DFT results

When Sc$_{2}$O$_{2}$S (scandium oxysulfide) (P-3m1, no. 164) (+1.5% equibiaxial strain in (0001)) is calculated with PBEsol on HSE06 bands with spin–orbit coupling, the electron mobility averaged over all directions at 300 K is 56.99 cm²/Vs, the mean μ$_{e}$ in the strained plane at 300 K is 62.35 cm²/Vs, the mobility of electrons along the normal to the strained plane at T = 300 K is 46.27 cm²/Vs, the 300 K hole mobility μ$_{p}$, avg. over crystal directions is 22.81 cm²/Vs, the mean in-plane hole mobility at 300 K (plane of strain) is 32.85 cm²/Vs and the out-of-plane hole mobility at 300 K (normal to the strain plane) is 2.737 cm²/Vs.
We ran PET-OMat-S (machine-learned potential) on rhombohedral Li₂NaAsBr₆ (R3̄) and found that its mean atomic volume is 28 Å3/atom.
We ran HSEsol on ZrCoSi$_{2}$ (R-3m, no. 166) and found that its wavenumber of the lowest-lying optical phonon at the Brillouin zone centre (negative if imaginary) is 198.3 cm^-1.
When AgIn$_{2}$ (Fm-3m, no. 225) is calculated with r2SCAN meta-GGA, the mean atomic volume is 24 Å3/atom. In the lab, AgIn2 (I4/mcm) shows a volume of 22.17 Å³/atom (diffraction).
When Ba$_{2}$SrZnS$_{4}$ (Cmmm, no. 65) is calculated with GGA-PBEsol, the CBM effective mass is 0.22 m_0.
When Zr2N (P42/mnm) (on the lattice of Ti2N) is calculated with HISS, the DOS near E$_{F}$ (about ±0.2 eV) is 0.399 states/eV per atom.
We ran DD-r2SCANH on ScLu$_{2}$TaO$_{7}$ (Cmcm, no. 63) and found that its theoretical electronic band gap is 5.4 eV.
When beta-tin (I4$_{1}$/amd, no. 141) is calculated with optB86b-vdW, the mean atomic volume is 28 Å3/atom. Measurements on Sn (I41/amd) find a volume of 27.05 Å³/atom (diffraction).
We ran MACE-MPA-0 (machine-learned potential) on ordered AlAs$_{0.5}$Sb$_{0.5}$ (R3m, no. 160) and found that its mean atomic volume is 26 Å3/atom.
We ran r2SCAN meta-GGA on CrPt5 (P-62m) (remark: not the ground state) and found that its mean atomic volume is 15 Å3/atom.
When CsPbBr$_{3}$ (cesium lead bromide) (R-3c, no. 167) is calculated with HSE06 hybrid DFT, the mean atomic volume is 42 Å3/atom. As measured, CsPbBr3 (Pnma) has a volume of 39.83 Å³/atom (diffraction).
When ordered Ba$_{2}$CuAs$_{0.5}$P$_{0.5}$ (P2/m, no. 10) is calculated with GGA-PBEsol (remark: without LO-TO splitting), the ω$_{max}$(Γ) is 190 cm^-1.
We ran GGA-PBEsol on K2CaH3F (Immm) (+1% biaxial strain in the (001) plane, other dimensions held) and found that its strain energy is 0.658 meV per atom and its average of the two in-plane principal stresses (tension taken as positive) is 0.722 GPa.
When Ni$_{4}$CuAl$_{3}$ (P4/mmm, no. 123) is calculated with MACE-MPA-0 (machine-learned potential), the bulk modulus B is 165 GPa.
When D03 Fe$_{3}$Ga (4 GPa) is calculated with HSE06 hybrid DFT, the theoretical electronic band gap is 0.0 eV.
We ran HSE06 hybrid DFT on Zn$_{2}$HgSe$_{2}$Te (Cm, no. 8) ([100]–[010] shear strain: +1.5%) and found that its theoretical min. direct gap is 0.289 eV, its strain energy is 0.702 meV per atom and its shear stress is 0.492 GPa.
When Sc$_{4}$InN$_{2}$S (P-6m2, no. 187) is calculated with r2SCAN meta-GGA, the ΔE$_{f}$ is -1.7 eV atom⁻¹.
When NbHf$_{2}$SiC$_{4}$ (P3m1, no. 156) (in the unit cell of NbTi$_{2}$SiC$_{4}$) is calculated with TM, the DOS near E$_{F}$ (about ±0.2 eV) is 0.368 states/eV per atom.
We ran r2SCAN meta-GGA on FrBiBr$_{6}$ (R-3, no. 148) and found that its ΔE$_{f}$ is -0.9 eV atom⁻¹.
We ran r2SCAN meta-GGA on tetragonal zircon BiVO4 (I41/amd) (-1.6% biaxial strain in the (001) plane) and found that its wavenumber of the lowest-lying optical phonon at the Brillouin zone centre (negative if imaginary) is 43.96 cm^-1, its ε$_{∞}$ (isotropic average) is 5.463, its polarization-averaged long-wavelength refractive index is 2.337 and its birefringence n$_{∥}$ − n$_{⊥}$ relative to the optic axis is 0.314. Experiment gives unstrained BiVO4 (phase not stated) a refractive index of 2.45 (at 670 nm, mean index).
When AgBiSF2 (Cmcm) is calculated with GGA-PBEsol (remark: without LO-TO splitting), the ω$_{max}$(Γ) is 390 cm^-1.
We ran GFN1-xTB (tight binding) on ordered Sn$_{0.25}$Si$_{0.75}$ (Imm2, no. 44) (uniaxial strain ε = -0.8% along [001]) and found that its strain energy is 0.460 meV per atom and its uniaxial stress σ (positive in tension) is -0.770 GPa.
When HfGeO$_{4}$ (hafnium germanate) (Cmmm, no. 65) is calculated with DFT-LDA, the transverse wave speed c$_{T}$ in a polycrystalline solid is 3.832 km s⁻¹ and the Θ$_{D}$ (elastic) is 576.9 K.
When CaCd$_{2}$Ag$_{2}$ (I4/mmm, no. 139) is calculated with WC, the DOS near E$_{F}$ (about ±0.2 eV) is 0.458 states/eV per atom.